We ran DFT-LDA on cubic KTaO3 (uniaxial strain ∥ [110]: +1%) and found that its volume per atom is 12 A^3/atom. In experiments on unstrained KTaO3 (Pm-3m), the volume is 12.69 Å³/atom (298 K, diffraction).
We ran HISS on VGa3 in I4/mmm and found that its volume per atom is 14 A^3/atom.
When Zr3RhNi2 in P4/mmm is calculated with HSE12s, the volume per atom is 17 A^3/atom.
When B4As3P in Cm is calculated with GGA-PBEsol, the volume per atom is 13 A^3/atom.
We ran MACE-MPA-0 (machine-learned potential) on ordered Hf0.5Zr0.5Mg5 in C2/m and found that its volume per atom is 22 A^3/atom.
When BaB2C2 in I4/mcm is calculated with PET-OMAD-S (machine-learned potential), the volume per atom is 13 A^3/atom.
We ran rigid-ion Morse (force field) on MgGeO3 ilmenite and found that its volume per atom is 10 A^3/atom. Experimentally, it has a volume of 9.67 Å³/atom (diffraction).
We ran vdW-DF2 on face-centered cubic Ir and found that its volume per atom is 16 A^3/atom. Experiment gives it a volume of 14.15 Å³/atom (diffraction).
We ran r2SCAN meta-GGA on Hf2TiCoV4Ge4 in Amm2 (external pressure of 5 GPa) and found that its volume per atom is 15 A^3/atom.
When ordered Si0.5Sn0.25Ge0.25 in Fmm2 is calculated with GGA-PBEsol, the volume per atom is 25 A^3/atom.
When Ca2PF in Pmmn ((001) in-plane biaxial strain of +2%) is calculated with r2SCAN+D3(BJ), the volume per atom is 21 A^3/atom.
We ran OFR2 on sinoite (Si2N2O) and found that its volume per atom is 12 A^3/atom. In the lab, it shows a volume of 11.82 Å³/atom (diffraction).
When SnSe in P3m1 (-1.2% biaxial strain in the (0001) plane) is calculated with rVV10 (remark: doubtful: it relaxed to a cell whose proportions differ from the given one's by over 8%), the volume per atom is 31 A^3/atom. In experiments on unstrained SnSe (Fm-3m), the volume is 27.27 Å³/atom (diffraction).
We ran PET-OMAD-S (machine-learned potential) on Ga5N2As2Sb in R3m and found that its volume per atom is 19 A^3/atom.
We ran r2SCAN meta-GGA on CuAuCdSiTe4 in I-4 and found that its volume per atom is 29 A^3/atom.
When LiNbCoAl in F-43m is calculated with PET-OMat-S+D3(BJ) (machine-learned potential), the volume per atom is 13 A^3/atom.